Computed values

With PET-OMAD-S (machine-learned potential), we obtain for γ-Nb4N3 (I4/mmm) an average volume per atom of 11.7 Å^3/atom.
Calculations on Ga2AlSb3 (I-4m2) with PBEsol yield an average volume per atom of 28.8 Å^3/atom.
Calculations on MoVS$_{4}$ (P$\bar{6}$m2) (+1% equibiaxial strain in (0001)) with rev-vdW-DF2 yield an average volume per atom of 17.7 Å^3/atom.
Calculations on NbNiSi (F$\bar{4}$3m) with LDA yield an average volume per atom of 14.4 Å^3/atom.
Calculations on ZrTaSi$_{2}$ (P2$_{1}$/m) (under uniaxial strain of -1.6% in the [001] direction) with PBEsol yield an average volume per atom of 16.0 Å^3/atom.
With PBEsol, we obtain for Hf2Ta3Nb2C7 (I4mm) (-1% biaxial strain in the (001) plane) an average volume per atom of 11.1 Å^3/atom.
Calculations on ScAl2BN4 (P3m1) with MACE-MPA-0 (machine-learned potential) yield an average volume per atom of 10.4 Å^3/atom.
With PBE, we obtain for In$_{2}$GaAlSe$_{6}$ (R3) an average volume per atom of 24.8 Å^3/atom.
Calculations on CuNi$_{2}$O$_{3}$ (C2/m) with PBEsol yield an average volume per atom of 8.9 Å^3/atom.
With rev-vdW-DF2, we obtain for orthorhombic GeS (Pnma) an average volume per atom of 20.9 Å^3/atom. Measurements on it find a volume of 20.54 Å³/atom (diffraction).
With PBE, we obtain for FeRhSi (Pnma) an average volume per atom of 12.6 Å^3/atom.
With PBE+SOC, we obtain for SrTiO$_{3}$ (P4mm) an average volume per atom of 12.3 Å^3/atom. When SrTiO3 (Pm-3m) is measured, the volume is 11.91 Å³/atom (diffraction).
Calculations on GaAlAsSb (P3m1) (+1.6% equibiaxial strain in (0001)) with PET-OMat-S (machine-learned potential) yield an average volume per atom of 27.4 Å^3/atom.
With PBE, we obtain for NiCuAl$_{2}$ (P4/mmm) (+4.5% equibiaxial strain in (001)) an average volume per atom of 13.1 Å^3/atom.
With PBE, we obtain for GaSc$_{3}$O$_{6}$ (R3) an average volume per atom of 11.5 Å^3/atom.
Calculations on La$_{2}$TaAsO$_{8}$ (Cm) with CHGNet 0.3.0 (machine-learned potential) yield an average volume per atom of 13.2 Å^3/atom.